crystal & space group & case & functional & result & expt. \\
\hline
yavapaiite-type BaHfP₂O₈ & - & - & MVS & computed smallest direct gap 5.941 eV & - \\
HgZnCdSe₃ & Cc & -1% uniaxial strain parallel to [010] & r2SCAN+D3(BJ)-ATM & energy relative to the unstrained cell 0.435 meV/atom; uniaxial stress, positive in tension -0.525 GPa & - \\
YAgS₂ & P4̄2₁m & - & DFT (PBEsol) & bulk modulus 71 GPa & - \\
Lu₄SnC₂As & P6̄m2 & - & DFT (PBEsol) & elastic constant C33 200.8 GPa; elastic constant C44 67.96 GPa; Poisson's ratio (Hill average) 0.227; longitudinal speed of sound in a polycrystal 4.275 km/s; transverse speed of sound in a polycrystal 2.542 km/s; elastic Debye temperature 314.2 K & - \\
TaAuCuZn & F4̄3m & - & HSEsol & computed band gap 0.00 eV & - \\
MgAl₂Se₄ & R3̄m & in the MgAl₂S₄ lattice & HSE06+D3(BJ) & computed band gap 2.17 eV & - \\
VWNbC₃ & Imm2 & - & DFT (PBEsol) & density of states within about 0.2 eV of the Fermi level 0.499 states/eV per atom; shear modulus (Hill average) 210.7 GPa; Young's modulus (Hill average) 524.4 GPa; Drude plasma energy (mean over directions) 6.762 eV; resistivity times mean free path, ρλ (mean over directions) 6.579 10⁻¹⁶ Ω m²; Poisson's ratio (Hill average) 0.245 & - \\
Fe6Al3VSi2 & Cmmm & +1.6% uniaxial strain along [001], other dimensions held & AM05 & computed band gap 0.00 eV & - \\
Ba₄ZnAl & P4/mmm & - & r2SCAN meta-GGA & volume 45.0 Å³ per atom & - \\
Ca₃AlN₃ & P4/mmm & -1% uniaxial strain parallel to [001] & r2SCAN meta-GGA & lattice constant a 3.557 Å; lattice constant c 8.929 Å; density 2.782 g/cm³; mean distance to the nearest neighbour 2.084 Å; shortest distance from N to its first shell of neighbours 1.745 Å; longest distance from N to its first shell of neighbours 2.515 Å & unstrained Ca3AlN3 (monoclinic, P21/c): density 2.993 g/cm³ (single crystal, calculated from X-ray cell) \\
KAgF₆ & R3̄m & - & r2SCAN+D4 & hole mass (harmonic mean over directions) 3.942 m_e & - \\
BI₃ (triiodoborane) & P6₃/m & under an applied pressure of 6 GPa & rVV10 & volume 28.8 Å³ per atom & BI3 (P63/m) at ambient pressure: volume 38.96 Å³/atom (diffraction) \\